LAK run on NbTaLi2O6 in P4/m, at a pressure of 6 GPa finished: computed band gap = 2.71 eV
HSEsol run on SnWS4 in P-3m1 finished: computed band gap = 0.19 eV
HSE06@PBE run on rock-salt NaBr in Fm-3m, at 4.5 GPa finished: computed band gap = 5.84 eV; vs experimental value: NaBr (Fm-3m) at ambient pressure: band gap 7.4 eV
GW (G0W0@PBE) run on YAlO3 in P3m1 finished: computed band gap = 4.50 eV
GW (G0W0@PBE) run on TiO2 in Fd-3m, under uniaxial strain of -0.8% in the [001] direction finished: computed band gap = 5.37 eV; vs experimental value: unstrained TiO2 (phase not stated): band gap 3.0 eV (bulk)
HSE06@PBE run on Ga2HgTe4 in I-4 finished: computed band gap = 1.27 eV
GW (G0W0@PBE) run on K2TaNbO6 in P4mm, +2% biaxial strain in the (001) plane, other dimensions held finished: computed band gap = 2.51 eV; vs experimental value: unstrained KTa0.5Nb0.5O3 (alloy): band gap 3.6 eV
DFT (PBEsol) run on Pb2ZrTiO6 in P4mm finished: computed band gap = 2.34 eV
HSE06 hybrid DFT run on CdMgHg2STe3 in Pm finished: computed band gap = 0.74 eV
HSE06@PBE run on Hg2GeSe4 in I-4, +1.5% biaxial (100) strain at constant perpendicular cell length finished: computed band gap = 1.14 eV; vs experimental value: unstrained Hg2GeSe4 (low-temperature tetragonal, I-4): band gap 1.17 eV
PBE0@PBE run on In3GaSe3S in P3m1, +1% biaxial strain in the (0001) plane finished: computed band gap = 1.49 eV
HSE06 hybrid DFT run on Zn2CdMg2O5 in R3m, under uniaxial strain of +1.5% in the [0001] direction finished: computed band gap = 2.04 eV
GFN1-xTB (tight binding) run on PbSi2N4 in Cc finished: computed band gap = 1.46 eV
rev-vdW-DF2 run on AlAuLu2Se5 in P3m1, at a pressure of 1 GPa finished: computed band gap = 0.00 eV
HSE06@PBE run on BaSrHfSnO6 in F-43m, +0.75% uniaxial strain along [110] finished: computed band gap = 5.87 eV
HSE03 run on BN in P-6m2 finished: computed band gap = 5.43 eV; vs experimental value: optical gap 6.04 eV (deep-UV cryogenic micro-photoluminescence of the exciton)